Calculated properties

orthorhombic ordered Zr0.5Hf0.5Si [Pmmm, #47] by DFT-LDA => density of states within about 0.2 eV of the Fermi level 0.429 states/eV per atom, mean Fermi velocity 4.379 10⁵ m/s
hexagonal TaSiC2 [P63mc, #186], at p = 5 GPa by WC => density of states within about 0.2 eV of the Fermi level 0.338 states/eV per atom
tetragonal BaMn2Sb2 [I4/mmm, #139], ε = +2.4% along [110], all other strain components zero by GGA-PBE (remark: not the ground state) => density of states within about 0.2 eV of the Fermi level 0.821 states/eV per atom, spin polarisation near the Fermi level -39.58 %, largest spin moment on one atom 4.141 μB; vs experimental value: unstrained BaMn2Sb2 (tetragonal ThCr2Si2-type, I4/mmm): ordered moment = 3.83 μB (single crystal, for Mn, 6 K, single-crystal neutron diffraction)
rocksalt zirconium nitride [Fm-3m, #225], at p = 2 GPa by GGA-PBEsol => density of states within about 0.2 eV of the Fermi level 0.324 states/eV per atom, mean Fermi velocity 10.41 10⁵ m/s, Drude plasma energy (mean over directions) 9.009 eV, resistivity times mean free path, ρλ (mean over directions) 6.519 10⁻¹⁶ Ω m²; vs experimental value: ZrN (Fm-3m): plasma energy = 7.66 eV (film, 295 K, Drude-Lorentz fit to published optical spectra)
Au3Ag3Sn2 [P-6m2] by GGA-PBE => density of states within about 0.2 eV of the Fermi level 0.282 states/eV per atom
ordered NbTe1.5Se0.5, 2D sheet by r²SCAN => density of states within about 0.2 eV of the Fermi level 0.715 states/eV per atom
orthorhombic ZnB2CSi [Pmn21, #31], at p = 6 GPa by GGA-PBE => density of states within about 0.2 eV of the Fermi level 0.145 states/eV per atom
Zr2PtZn [P4mm] by revPBE => density of states within about 0.2 eV of the Fermi level 0.625 states/eV per atom, mean Fermi velocity 4.064 10⁵ m/s